Zr5Sn3C (P63/mcm): calculated and measured properties

Lattice constant a: calculated: r²SCAN 8.478 Å | measured: 8.427 Å (diffraction)
Volume: calculated: PBEsol 19.64 Å³/atom; PBE 20.36 Å³/atom; r²SCAN 20.24 Å³/atom; r2SCAN+rVV10 20.04 Å³/atom | measured: 19.82 Å³/atom (diffraction)
Lattice constant c: calculated: r²SCAN 5.851 Å | measured: 5.8 Å (diffraction)